Crystal	Space group	expt.	Functional	Bulk modulus [GPa]
TiTaMo6	P4/mmm	-	SevenNet-l3i5 (machine-learned potential)	223
marcasite-type RuAs2	Pnnm	-	DFT-r2SCAN	162
KNbO3	Pm-3m	KNbO3 (Amm2): bulk modulus = 142 GPa (high-pressure X-ray diffraction)	r²SCAN+rVV10	200
Ag	-	bulk modulus = 101 GPa (fcc, 298 K)	GFN1-xTB (tight binding)	112